## Ge3Si3N8 (space group C2), neutral N vacancy (site 1 of 4), 28-atom cell, from the pure elements
GGA-PBE results
remark: doubtful
defect formation energy: 3.03 eV

## hexagonal SiC (space group P$\bar{6}$m2)
GFN1-xTB (tight binding) results
average volume per atom: 11.7 Å³/atom
expt.: SiC (R3m): volume = 10.33 Å³/atom (diffraction)